First-principles data

Vanadium incorporated on the Cd sublattice in CdIn2O4 (I41/amd) (1 in 4) was studied in HSE06 (remark: doubtful: the moment doesn't fit the electron count, so bands are partly filled on this k-mesh), where its computed widest gap near the Fermi level equals 1.335 eV, its computed gap between filled and empty levels equals 0.000 eV, its net spin moment of the cell equals 2.5 μB and its largest spin moment on one atom equals 1.964 μB.
Within HSE06, Ta substituting for Hf in CuBiHfS4 (Imma) (1 in 4) is found to have a computed widest gap near the Fermi level of 0.300 eV and a computed gap between filled and empty levels of 0.000 eV.
Within HSE06, Sb incorporated on the Pb sublattice (site 2 of 7) in Pb7SnSe3Te5 (P1) (1 in 14) is found to have a computed widest gap near the Fermi level of 0.474 eV and a computed gap between filled and empty levels of 0.000 eV.
Within r2SCAN, Zn incorporated on the Al sublattice (site 1 of 2) in Ga3Al2BAs6 (P1) (1 in 4) is found to have a computed widest gap near the Fermi level of 0.577 eV and a computed gap between filled and empty levels of 0.000 eV.
MgCd2Zn4Te7 (R3m) was studied in r2SCAN, where its computed widest gap near the Fermi level equals 1.357 eV and its computed gap between filled and empty levels equals 1.357 eV.
Within B3PW91, neutral Te on the Zn site (next to 2 S and 2 Te) in Zn3STe2 (C222) (24-atom cell) is found to have a computed widest gap near the Fermi level of 1.355 eV and a computed gap between filled and empty levels of 1.355 eV.
KLiCu2Cl4 (I222) was studied in HSE12, where its computed widest gap near the Fermi level equals 4.174 eV and its computed gap between filled and empty levels equals 4.174 eV.
Within HSE06, Se incorporated on the S sublattice in CuHfNS (R-3m) (1 in 8) is found to have a computed widest gap near the Fermi level of 1.758 eV and a computed gap between filled and empty levels of 1.758 eV.
Within sX-LDA, a neutral N vacancy (site 5 of 6) in GaAl5N6 (Amm2) (48-atom cell) is found to have a computed widest gap near the Fermi level of 2.290 eV, a computed gap between filled and empty levels of 0.833 eV, a net spin moment of the cell of 1 μB and a largest spin moment on one atom of 0.096 μB.
A neutral Bi interstitial in CsRbCa2Bi2 (P4mm) (24-atom cell) was studied in LDA (remark: doubtful), where its computed widest gap near the Fermi level equals 0.220 eV.
Cd incorporated on the Si sublattice (6-fold site) in benitoite-type BaSi4O9 (1 in 8) was studied in PBEsol+U, where its computed widest gap near the Fermi level equals 4.279 eV and its computed gap between filled and empty levels equals 0.125 eV.
K2TiS3 (C2/c) was studied in revPBE0, where its computed widest gap near the Fermi level equals 2.918 eV and its computed gap between filled and empty levels equals 2.918 eV.
Within r2SCAN, Au incorporated on the vanadium sublattice in scheelite-type LuVO4 (I41/a) (12.5% Au) (remark: doubtful: the cell's symmetry or starting geometry may have kept it from a lower structure) is found to have a computed widest gap near the Fermi level of 0.846 eV and a computed gap between filled and empty levels of 0.289 eV. In the lab, LuVO4 (I41/amd) shows an optical gap of 3.76 eV (at an unstated temperature, by optical absorption, on a single crystal).
15R-SiC (R3m) was studied in OFR2, where its computed widest gap near the Fermi level equals 1.985 eV and its computed gap between filled and empty levels equals 1.985 eV. In experiments on SiC (R3m), the band gap is 3.0 eV (15R, indirect).
Cr substituting for S in orthorhombic InS (Pnnm) (1 in 16) was studied in HSE06, where its computed widest gap near the Fermi level equals 0.329 eV, its computed gap between filled and empty levels equals 0.157 eV, its net spin moment of the cell equals 4 μB and its largest spin moment on one atom equals 3.945 μB. In the lab, undoped InS (Pnnm) shows a band gap of 1.9 eV (single crystal, 300 K, optical measurements).
Be substituting for Ni in BaNiO3 (P63mc) (1 in 6) was studied in PBEsol, where its computed widest gap near the Fermi level equals 0.971 eV and its computed gap between filled and empty levels equals 0.000 eV.
A neutral Se vacancy (4-fold site) in Bi2Se3 (P-1) (30-atom cell) was studied in HSE06, where its computed widest gap near the Fermi level equals 1.018 eV and its computed gap between filled and empty levels equals 1.018 eV. When undoped Bi2Se3 (tetradymite, R-3m) is measured, the band gap is 0.27 eV (298 K).
Within r2SCAN+SOC, Cl incorporated on the S sublattice in Ag3VSSe3 (R3m) (1 in 4) is found to have a computed widest gap near the Fermi level of 0.570 eV and a computed gap between filled and empty levels of 0.000 eV.
Within HSE06, Si substituting for Sb in SrMn2Sb2 (P-3m1) (1 in 12) is found to have a computed widest gap near the Fermi level of 0.530 eV and a computed gap between filled and empty levels of 0.000 eV.
LaAgGeTe3 (P21/m) was studied in r2SCAN+SOC, where its computed widest gap near the Fermi level equals 1.208 eV and its computed gap between filled and empty levels equals 1.208 eV.
Within PBEsol0, Ga5As4Sb (Cm) is found to have a computed widest gap near the Fermi level of 1.007 eV and a computed gap between filled and empty levels of 1.007 eV.
Within LDA, I incorporated on the Te sublattice (4-fold site) in CsAlTe2 (C2) (1 in 16) is found to have a computed widest gap near the Fermi level of 1.167 eV and a computed gap between filled and empty levels of 0.433 eV.
Ga5AlN3P3 (Cm) was studied in HSE06, where its computed widest gap near the Fermi level equals 0.931 eV and its computed gap between filled and empty levels equals 0.931 eV.
AgP3O8 (C2/m) was studied in vdW-DF-cx, where its computed widest gap near the Fermi level equals 3.321 eV and its computed gap between filled and empty levels equals 3.321 eV.
Within LDA (VWN), 1T-SnSe2 is found to have a computed widest gap near the Fermi level of 0.462 eV and a computed gap between filled and empty levels of 0.462 eV. When SnSe2 (P-3m1) is measured, the band gap is 1.21 eV (300 K, piezoreflectance).
Ge incorporated on the Ga sublattice in In2GaAlS6 (C2/c) (1 in 4) was studied in HSE06 (remark: doubtful: the k-mesh, or the interpolation on it, may be too coarse), where its computed widest gap near the Fermi level equals 2.083 eV.
Within HSE06, Si incorporated on the Ge sublattice in Cu2GeO3 (Cc) (25% Si) is found to have a computed widest gap near the Fermi level of 1.877 eV and a computed gap between filled and empty levels of 1.877 eV.
A neutral S interstitial in RbHS (R3m) (36-atom cell) was studied in HSE06, where its computed widest gap near the Fermi level equals 3.904 eV and its computed gap between filled and empty levels equals 3.904 eV.
A neutral missing Ge atom in AgAlGeS4 (I-4) (35-atom cell) was studied in HISS+SOC, where its computed widest gap near the Fermi level equals 3.602 eV and its computed gap between filled and empty levels equals 3.602 eV.
Within HSE06, Ru incorporated on the Ag sublattice (4-fold site) in Ag6SiSO8 (I41/amd) (1 in 12) (remark: doubtful: the moment doesn't fit the electron count, so bands are partly filled on this k-mesh) is found to have a computed widest gap near the Fermi level of 0.284 eV, a computed gap between filled and empty levels of 0.000 eV, a net spin moment of the cell of 3.25 μB and a largest spin moment on one atom of 2.787 μB.
Within HSE06, In6AlPSb6 (P1) is found to have a computed widest gap near the Fermi level of 0.686 eV and a computed gap between filled and empty levels of 0.686 eV.
Bi substituting for Se in MgZnSeTe (R3m) (1 in 16) was studied in HISS, where its computed widest gap near the Fermi level equals 1.397 eV, its computed gap between filled and empty levels equals 1.080 eV, its net spin moment of the cell equals 1 μB and its largest spin moment on one atom equals 0.292 μB.